Computed values

At the r2SCAN+rVV10 level, La4Te2I3 (P-3m1) shows a net spin moment of 0.00 Bohr magnetons per atom.
According to r2SCAN+rVV10, Sn16Cd15CoAs24P8 (P1) has a ΔEf of -0.16 eV per atom.
According to r2SCAN+rVV10, Sc10Tl3Sb3 (P-62m) has an elongation of the crystal's equilibrium form of 1, a flatness of the equilibrium crystal habit of 1.207, a Wulff area fraction of the main facet family of 29 %, a weighted surface energy of the Wulff shape of 1.33 J/m², a formation energy at a particle size of 5 nm of -0.471 eV per atom and a Wulff shape sphericity Ψ of 0.96.
At the HSE06+D3 level, PbPd8O40Se15 (P1) shows a site magnetic moment (max.) of 0.58 Bohr magnetons and a spontaneous magnetization of 0.02 T.
At the r2SCAN+rVV10 level, Nd2InTe (R-3m) (remark: 4f levels left out) shows a computed band gap of 0.00 eV.
According to DFT (r2SCAN), Zn2MgP2 (P-3m1) has a density ρ of 4.17 g cm⁻³, a formation energy ΔEcp relative to the most competing phases of -28 meV per atom and a cohesive energy of 2.77 eV per atom.
At the DFT (LDA) level, the (0001) surface of Zr2AsTe2 (R-3m) shows a specific surface energy of 0.16 J/m².
According to r2SCAN+rVV10, PtTe2 (P-3m1) has a computed energy gap of a single layer in vacuum of 0.78 eV.
According to DFT (r2SCAN), the (10-12) surface of PdLi (P-6m2) has a specific surface energy of 1.23 J/m².
At the HSE06+D3 level, BeCdS2 (I-42d) shows an atomic volume of 18.3 Å3/atom.
According to DFT-PBEsol, Fe3MnSi4 (R3) has a weighted surface energy of the Wulff shape of 2.634 J/m², a flatness of the equilibrium crystal habit of 1.03, an elongation of the crystal's equilibrium form of 1, a Wulff shape sphericity Ψ of 0.97 and a formation energy at a particle size of 5 nm of -0.374 eV per atom.
According to DFT (r2SCAN), Al2Fe3Si (P-3m1) (remark: the magnetic order is undecided) has a net spin moment of 0.00 Bohr magnetons per atom.
According to DFT (r2SCAN), GdBrF2 (R-3m) has a bulk modulus K of 32 GPa.
At the DFT (r2SCAN) level, Ir3Mg (Imm2) shows a bulk modulus K of 270 GPa.
At the DFT (r2SCAN) level, the (210) surface of MgCd3Te4 (P-43m) shows a specific surface energy of 0.36 J/m².
At the DFT (r2SCAN) level, the (112) surface of FeCa2LiN2 (P42/mnm) shows a specific surface energy of 1.07 J/m².
According to DFT (r2SCAN), Tc3NaP2 (C2/m) has a density ρ of 6.18 g cm⁻³, a formation energy ΔEcp relative to the most competing phases of 96 meV per atom, a cohesive energy of 4.84 eV per atom and a density of states at the Fermi level of 0.47 per eV per atom.
As measured, Ca3Al2O6 (Pm-3m) has a volume of 13.43 Å³/atom (diffraction). According to DFT (r2SCAN), Ca3Al2O6 (R-3) has an atomic volume of 13.7 Å3/atom.
At the DFT (r2SCAN) level, NaIrGe (Pnma) shows a net spin moment of 0.00 Bohr magnetons per atom.
At the DFT (r2SCAN) level, ErAuGe (P63mc) shows an atomic volume of 20.3 Å3/atom.
At the DFT (r2SCAN) level, OsNb2Ti8 (C2/m) (remark: the magnetic order is undecided) shows a site magnetic moment (max.) of 0.32 Bohr magnetons, a spontaneous magnetization of 0.00 T, an absolute value of the spin polarization at EF of 0.00 % and an E(lowest non-FM order) − E(FM) of -1 meV per magnetic atom.
At the r2SCAN+rVV10 level, W2Y5O12 (C2/m) (remark: the magnetic order is undecided) shows a net spin moment of 0.00 Bohr magnetons per atom.
Experiment gives LiIr (P-6m2) a volume of 13.36 Å³/atom (diffraction). At the DFT (r2SCAN) level, LiIr (P-6m2) shows an atomic volume of 13.3 Å3/atom.
According to G0W0 with spin-orbit coupling, KAsSe2 (Cc) has a computed band gap of 2.76 eV.
According to DFT (r2SCAN), Ru3Ba2O10 (C2/m) has a net spin moment of 0.00 Bohr magnetons per atom.
According to DFT (r2SCAN), TlZr3C2 (P63/mmc) has a G of 97 GPa and a tensile modulus of 239 GPa.
At the HSE06+D3 level, MgTeO4 (P2/c) shows a computed minimum direct band gap of 4.05 eV, a computed energy gap including spin-orbit interaction of 3.94 eV, a density ρ of 5.59 g cm⁻³ and a formation energy ΔEcp relative to the most competing phases of -55 meV per atom.
At the DFT (r2SCAN) level, Ga2FeMn (P4/mmm) shows a G of 64 GPa and a tensile modulus of 164 GPa.
According to DFT (r2SCAN), NiSi3 (P21/m) has a ΔEf of -0.14 eV per atom.
According to DFT (r2SCAN), TlGd7Mo12O48 (Cm) (remark: the magnetic order is undecided) has a net spin moment of 0.10 Bohr magnetons per atom.
At the DFT (r2SCAN) level, ordered Mg0.25Cd0.25Zn0.5S (I-42m) shows a net spin moment of 0.00 Bohr magnetons per atom.
At the DFT (r2SCAN) level, the (121) surface of HfGe (Immm) shows a work function of 3.97 eV.